Computed values

SrCd11Zn4Se16 (strontium cadmium zinc selenide) in I-42m
functional: HSE06 hybrid DFT
computed bandgap: 1.77 eV

ScAsTe in Pnma, temperature: 300
functional: a constant relaxation time in r2SCAN with spin-orbit coupling
thermopower of the undoped material at 300 K: 108 μV K⁻¹

BaAl2Sb2O7 in R32, (0001) surface
functional: band alignment in G0W0 (on r2SCAN's bands)
E_vac − E_VBM (G0W0, lowest-energy surface): 6.31 eV
G0W0 electron affinity of the most stable surface: 0.69 eV

hexagonal InGaO3 in P6_3/mmc
functional: DD-RSH-CAM with spin-orbit coupling
offset of the lowest direct gap above the band gap calculated with DD-RSH-CAM: 0.21 eV

Ba2Hf3O8 in C2/m, interstitial C
functional: r2SCAN meta-GGA
remark: with one O atom pushed out of its site
binding energy E_b of one inserted C atom: -4.42 eV
volume occupied by a single inserted C atom: 9.0 Å3

CuHg2InSe4 (copper mercury indium selenide) in Cm
functional: HSE06+D3
computed smallest direct gap: 0.33 eV
computed energy gap including spin-orbit interaction: 0.27 eV
theoretical density: 7.20 g/cc
energy above the convex hull of competing phases: 26 meV atom⁻¹

Sn5Se6 (tin selenide) in C2/m
functional: r2SCAN+rVV10
elongation of the crystal's equilibrium form: 1.01
flatness of the equilibrium crystal shape: 1.051
fraction of the Wulff shape covered by the predominant {hkl} family: 26 %
area-weighted mean surface energy from the Wulff construction: 0.33 J/m^2
energy of formation of a 5 nm nanocrystal: -0.352 eV atom⁻¹
sphericity of the equilibrium crystal shape: 0.95

Sc2Co in I4/mmm, no spin
functional: r2SCAN meta-GGA
enthalpy of formation: -0.13 eV atom⁻¹
measured: Sc2Co (I4/mcm): formation enthalpy = -80.09 kJ/mol, or -0.2767 eV/atom (powder, direct synthesis calorimetry)

orthorhombic BeSiN2
functional: r2SCAN+rVV10
electron density-of-states effective mass: 0.78 m_0
hole density-of-states effective mass: 2.49 m_0
minimum energy separation to the next conduction band for states near the CBM: 0.22 eV
lightest principal electron mass: 0.36 m_0
largest principal value of the conduction-band effective mass tensor: 0.59 m_0
abs(E_c↑ − E_c↓): 0.00 eV

ScGaO3 (scandium gallium oxide) in C2/m
functional: r2SCAN meta-GGA
modulus of rigidity: 71 GPa
Young's modulus E: 185 GPa

ordered Ge0.5Si0.5S2 in I-4
functional: r2SCAN, without spin-orbit coupling, over all directions
electron band mass: 1.03 m_0

TiMoB (titanium molybdenum boride) in Cmcm, (111) surface
functional: r2SCAN+rVV10
surface energy σ: 3.19 J/m^2

ScInS3 (scandium indium sulfide) in Cmc2_1
functional: r2SCAN meta-GGA
K_0: 29 GPa

YCo2Ge2 (yttrium cobalt germanide) in I4/mmm
functional: r2SCAN meta-GGA
elongation of the crystal's equilibrium form: 1
flatness of the equilibrium crystal shape: 1.49
area-weighted mean surface energy from the Wulff construction: 1.413 J/m^2
energy of formation of a 5 nm nanocrystal: -0.370 eV atom⁻¹
sphericity of the equilibrium crystal shape: 0.89

β-CrPO4, (112) surface
functional: r2SCAN+U+rVV10
surface energy σ: 1.27 J/m^2

K2(N3)Br in P4/mbm, (212) surface
functional: r2SCAN meta-GGA
surface energy σ: 0.23 J/m^2

TmYO2(O2) in Cm
functional: r2SCAN meta-GGA
STH binding energy: 0.839 eV
energy of the self-trapped hole level above the valence band maximum: 2.09 eV

Ac6NpO12 (actinium neptunium oxide) in R-3, (21-31) surface
functional: r2SCAN meta-GGA
surface energy σ: 0.81 J/m^2

TlCu7Sb8F48 in Fm-3m
functional: r2SCAN meta-GGA
cell volume per atom: 17.4 Å³ per atom

CuAu-ordered InGaP2 in P-4m2
functional: HSE06 hybrid DFT
computed bandgap: 1.82 eV
measured: InGaP2 (phase not stated): band gap = 1.8 eV

intermetallic LiRu3Al4 in Pmmm
functional: DFT-LDA
enthalpy of formation: -0.59 eV atom⁻¹

intermetallic LaAu2Ga2 in P4/nmm, neutral point defect V_{Ga}, under gallium-rich conditions
functional: r2SCAN meta-GGA
defect formation enthalpy ΔH_f: 1.38 eV

V3Si2O8 in Cmce
functional: r2SCAN meta-GGA
magnetic moment: 0.00 Bohr magnetons per atom

trigonal FeGa2S4
functional: vdW-DF-cx
magnetic moment: 0.00 Bohr magnetons per atom